Computed values

compound	space group	case	experimental value	method	remark	result
InSmS3	Pmc2_1, no. 26	-	-	HSE06+D3	4f levels left out	computed minimum direct band gap 2.35 eV
P4O6Se	P21/c	-	-	r2SCAN+rVV10	-	mean atomic volume 16.0 Å3/atom
Al2Ti2SiO9	C2/c	-	-	DFT-r2SCAN	-	net spin moment 0.00 Bohr magnetons per atom
CdGe2Se	Pmm2, no. 25	-	-	DFT-HSE06	-	computed Eg 0.45 eV
Ta4PtP	P4/mcc	(101) surface	-	DFT-r2SCAN	-	γ_surf 2.37 J m⁻²
Cu2AgPSe4	I-42m, no. 121	-	-	DFT-r2SCAN	-	G 20 GPa; Young's modulus E 54 GPa
Mo3VN4	P6_3mc, no. 186	-	-	DFT-r2SCAN	-	heat of formation -0.68 eV/atom
(11-20)-oriented AlCoO3 surface	R3c, no. 161	nonmagnetic calculation	-	DFT-r2SCAN	-	VBM depth below vacuum 6.19 eV
V2BrClF4	P2/m	-	-	r2SCAN+U+rVV10	-	crystal density 3.48 g cm⁻³; E_hull (compound itself excluded from the hull) 35 meV/atom
chalcopyrite zinc silicon arsenide	I-42d, no. 122	-	density = 4.7 g/cm³ (chalcopyrite)	DFT-r2SCAN	-	crystal density 4.71 g cm⁻³; E_hull (compound itself excluded from the hull) -107 meV/atom; E_coh per atom 3.24 eV/atom
molybdenum trioxide (MoO3)	R3, no. 146	-	MoO3 (orthorhombic alpha-MoO3, Pnma): smallest direct gap = 3.2 eV (nanostructure, diffuse reflectance spectroscopy)	DFT-HSE06	-	computed minimum direct band gap 3.42 eV
Ni8LiO9	R-3, no. 148	double counting: following, bands: r2scan, kelvin: 600	-	r2SCAN+DMFT at 600 K	-	sensitivity of the electrical resistivity to a factor-of-ten decrease in the assumed scattering rate 7 %; paramagnetic PF (DMFT, 600 K) 10.6 μW/(cm K²); κe(600 K) from paramagnetic DMFT 1.9 W/m-K
GaHg2CuTe4	P-42m, no. 111	-	-	r2SCAN+rVV10	-	mean atomic volume 30.6 Å3/atom
magnesium hexafluorotitanate (MgTiF6)	R-3, no. 148	-	-	DFT-r2SCAN	-	crystal density 2.94 g cm⁻³; E_hull (compound itself excluded from the hull) -62 meV/atom; E_coh per atom 5.21 eV/atom
GeSiTe3	P-3, no. 147	-	-	r2SCAN+rVV10	-	computed Eg 1.15 eV
Al2NiMn	P4/mmm, no. 123	-	-	r2SCAN, Reuss's bound at 300 K	-	bulk modulus in the Reuss approximation at T = 300 K from the r2SCAN meta-GGA 111.3 GPa
Ga2PtIrNbHfLi2	R3m, no. 160	-	-	DFT-r2SCAN	-	heat of formation -0.77 eV/atom
Os2BaP2	I4/mmm, no. 139	-	-	DFT-r2SCAN	-	crystal density 9.55 g cm⁻³; E_hull (compound itself excluded from the hull) -132 meV/atom; E_coh per atom 5.82 eV/atom; D(EF) 0.34 per eV per atom
Ti3Co2Cu2Sb4	P-4m2	temperature: 300, bands: hse06, carriers: electrons, doping: 19	-	strained cells' levels (r2SCAN, without spin-orbit coupling)	-	CBM deformation potential E_def 0.5 eV
ZrSn3O8	Pmmm	temperature: 300	-	Boltzmann equation in r2SCAN	-	lattice thermal conductivity (κxx + κyy + κzz)/3 at 300 K (r2SCAN, BTE) 31.80 W/m-K; minimum over directions of the lattice thermal conductivity κl at 300 K from r2SCAN Boltzmann transport 26.21 W/m-K; max/min LTC anisotropy at 300 K (DFT-r2SCAN + BTE) 1.60; r2SCAN BTE mode-averaged phonon linewidth normalized by frequency at 300 K 1.00 %; ratio of coherence conductivity κc to total lattice thermal conductivity κL at 300 K (BTE with the r2SCAN functional) 1.00 %
Al4NaCs3O8	P-1, no. 2	-	-	DFT-r2SCAN	-	net spin moment 0.00 Bohr magnetons per atom
Rb4Sr3BiC4O12SF3	Pmm2, no. 25	-	-	rev-vdW-DF2	-	crystal density 3.91 g cm⁻³; E_hull (compound itself excluded from the hull) 26 meV/atom
CdHf2C	P6_3/mmc, no. 194	spin-orbit: if heavy	-	the Boltzmann equation for a metal (on r2SCAN's electron-phonon coupling, with PBEsol's spin-orbit correction)	-	phonon-limited electrical resistivity at 300 K (r2SCAN, including any spin-orbit correction) 18.66 μΩ-cm; minimum over directions of the phonon-limited resistivity ρ at 300 K (r2SCAN, with SOC correction if any) 13.31 μΩ-cm; ratio of worst-direction to best-direction resistivity in r2SCAN, after any SOC correction 7.19; conduction-electron mean free path at 300 K calculated with r2SCAN plus any correction for spin-orbit interaction 9.0 nm; electron mean free time in the Drude model at 300 K 13.6 fs; r2SCAN square-wire resistivity ρ (w = 8 nm, T = 300 K, any SOC correction included) 21.3 μΩ-cm
LaAsO	Cmcm, no. 63	-	-	DFT-r2SCAN	-	crystal density 6.28 g cm⁻³; E_hull (compound itself excluded from the hull) 1 meV/atom; E_coh per atom 5.75 eV/atom; D(EF) 0.14 per eV per atom